First-principles data

According to vdW-DF-cx, TiTaSi [I4/mmm] has a theoretical VBM–CBM gap of 0.00 eV. According to DFT-HSE06, beta-copper(I) tetraiodomercurate(II) (uniaxial [001] strain of +1.5%) has a volume per atom of 34.5 Å3/atom. As measured, unstrained Cu2HgI4 (I-42m) has a volume of 32.45 Å³/atom (diffraction).